| Compound | Symmetry | System | Theory | Remark | Result | measured |
|---|---|---|---|---|---|---|
| CdO | F-43m | - | DFT (r2SCAN) | - | Debye temperature from elastic wave velocities 206.8 K | CdO (NaCl structure, Fm-3m): Debye temperature 255 K (diffraction, neutral-atom scattering factors, X-ray Debye-Waller factors) |
| Sn<sub>2</sub>ZrHfSe<sub>8</sub> | - | atomically thin sheet | DFT (PBEsol) | - | workfunction 5.85 eV | - |
| Sr2HfSnO6 | I4/m | - | MACE-MPA-0 (machine-learned potential) | - | lowest optical phonon frequency at Γ (imaginary shown as negative) -75.17 cm^-1 | - |
| trigonal Ge<sub>2</sub>Si | P3m1 | -1.5% uniaxial strain parallel to [11-20] | Tersoff (force field) | - | volume per atom 21.5 A^3/atom | - |
| tetragonal FePt | P4/mmm | with the lattice vectors of NiFe | DFT (PBEsol) | - | average distance from each atom to its closest neighbor 2.474 Å; mean distance between the platinum site and the 12 closest atoms 2.480 Å | - |
| orthorhombic Zr<sub>2</sub>SrBaO<sub>6</sub> | Amm2 | applied [010]–[001] shear of +4.5% | DFT (PBEsol) | doubtful | hole effective mass (harmonic mean over directions) 1.772 m_0 | - |
| rhombohedral zinc metagermanate | R3m | with the lattice vectors of ZnSiO<sub>3</sub> | r2SCAN+D3(BJ) | - | average distance from each atom to its closest neighbor 1.867 Å; mean distance between the germanium site and the 6 closest atoms 1.918 Å | - |
| In6GaN7 | R3m | - | SevenNet-0 (machine-learned potential) | - | volume per atom 15.5 A^3/atom | - |
| tetragonal cesium superoxide | - | -1% isotropic strain within the (001) plane | SCAN | - | volume per atom 22.4 A^3/atom | unstrained CsO2 (I4/mmm): volume 24.55 Å³/atom (diffraction) |
| tetragonal Mn<sub>2</sub>Sr<sub>3</sub>O<sub>7</sub> | I4/mmm | - | DFT (r2SCAN) | - | magnetic moment 0.50 μ_B/atom | - |
| trigonal AgNa<sub>2</sub>I<sub>3</sub> | P-3m1 | +1.6% isotropic strain within the (0001) plane | DFT (LDA) | without LO-TO splitting | highest phonon wavenumber at q = 0 (without LO–TO splitting) 179 cm^-1 | - |
| orthorhombic CoFeB<sub>2</sub> | Pmn2<sub>1</sub> | - | rSCAN | - | density of states within about 0.2 eV of the Fermi energy 0.431 states/eV per atom; degree of spin polarisation around E<sub>F</sub> -57.62 %; max. atomic spin moment m<sub>s</sub> 1.716 μB | - |
| PdNi6CuIn4 | Pmm2 | - | PET-OMat-S (machine-learned potential) | - | lowest optical phonon frequency at Γ (imaginary shown as negative) -29.46 cm^-1 | - |
| tetragonal AlGa<sub>2</sub>Sb<sub>3</sub> | I-4m2 | - | DFT (PBEsol) | - | elastic stiffness coefficient c<sub>33</sub> 80.72 GPa; elastic stiffness coefficient c<sub>44</sub> 38.19 GPa; ν<sub>H</sub> 0.257; empirically estimated Vickers hardness 4.587 GPa; v<sub>L</sub> (polycrystal) 4.267 km s⁻¹; v<sub>t</sub> (polycrystal) 2.440 km s⁻¹ | - |
| tetragonal Zr<sub>2</sub>CP | P4/mmm | - | DFT (PBEsol) | - | crystal density 6.057 g/cm^3; average distance from each atom to its closest neighbor 2.486 Å; unit cell dimension a 3.526 Å; lattice constant c 4.972 Å; mean distance between the phosphorus site and the 6 closest atoms 2.491 Å | - |
| klockmannite CuSe | P63/mmc | at 10 GPa | DFT (PBEsol) | - | relative volume change -9.670 % | - |
| cubic Hf<sub>3</sub>GeO<sub>8</sub> | P-43m | +1% isotropic strain within the (111) plane | DFT (PBE) | - | calculated min. direct gap 4.283 eV | - |
| trigonal NiPtTe<sub>2</sub> | P-3m1 | -0.75% uniaxial strain parallel to [1-100] | DFT (LDA) | - | calculated band gap 0.00 eV | - |
| trigonal AlGaN<sub>2</sub> | P3m1 | -1% uniaxial strain parallel to [1-100] | MACE-MPA-0 (machine-learned potential) | without LO-TO splitting | highest phonon wavenumber at q = 0 (without LO–TO splitting) 701 cm^-1 | - |
| HfMoSe₂Te₂ | - | two-dimensional (2D) nanosheet | DFT (PBE) | - | average distance from each atom to its closest neighbor 2.656 Å; out-of-plane distance between the outermost atoms 3.530 Å; unit cell dimension a 3.632 Å; unit-cell parameter b 6.268 Å; mean distance between the molybdenum site and the 6 closest atoms 2.689 Å | - |
| Ni3Ga | Pm-3m | - | DFT (PBEsol) | without LO-TO splitting | highest phonon wavenumber at q = 0 (without LO–TO splitting) 285 cm^-1 | - |
| tetragonal Mn<sub>2</sub>LaSi<sub>2</sub> | I4/mmm | -1.5% isotropic strain within the (001) plane | revPBE | - | calculated band gap 0.00 eV | - |
| rhombohedral GaIn<sub>2</sub>ScO<sub>6</sub> | R3 | -2% isotropic strain within the (0001) plane | DFT (PBE) | - | volume per atom 11.9 A^3/atom | - |
| rhombohedral manganese(II) sulfide | R-3m | - | DFT (PBE) | - | crystal density 4.278 g/cm^3; average distance from each atom to its closest neighbor 2.565 Å; unit cell dimension a 3.640 Å; lattice constant c 8.829 Å; mean distance between the sulfur site and the 6 closest atoms 2.565 Å | MnS (Fm-3m): density 3990 kg/m³ (298 K) |
| zinc-blende gallium antimonide | - | - | DFT (PBE) | - | volume per atom 30.0 A^3/atom | - |
| tetragonal Ga<sub>5</sub>CoLu | P4/mmm | - | DFT (r2SCAN) | - | volume per atom 16.3 A^3/atom | - |
| rhombohedral HgBa<sub>2</sub>B<sub>2</sub>O<sub>6</sub> | R-3m | - | MACE-MPA-0 (machine-learned potential) | without LO-TO splitting | highest phonon wavenumber at q = 0 (without LO–TO splitting) 1114 cm^-1 | - |
| trigonal Al<sub>3</sub>P<sub>2</sub>As | P-3m1 | - | WC | - | density of states within about 0.2 eV of the Fermi energy 0.304 states/eV per atom | - |
| germanium selenide | - | atomically thin sheet, biaxial in-plane strain ε = +3% | DFT (PBE) | - | electron effective mass m* 0.26 m_0 | - |
| hexagonal MnNa<sub>6</sub>Te<sub>4</sub> | P6<sub>3</sub>mc | ferromagnetically ordered | RPBE | - | max. atomic spin moment m<sub>s</sub> 4.429 μB | - |
| rhombohedral bismuth(III) sulfide | R-3m | - | PBE+D3(BJ) | without LO-TO splitting | highest phonon wavenumber at q = 0 (without LO–TO splitting) 264 cm^-1 | - |
| rhombohedral Al<sub>2</sub>GaInO<sub>6</sub> | R3 | - | DFT (PBE) | - | calculated band gap 3.31 eV | - |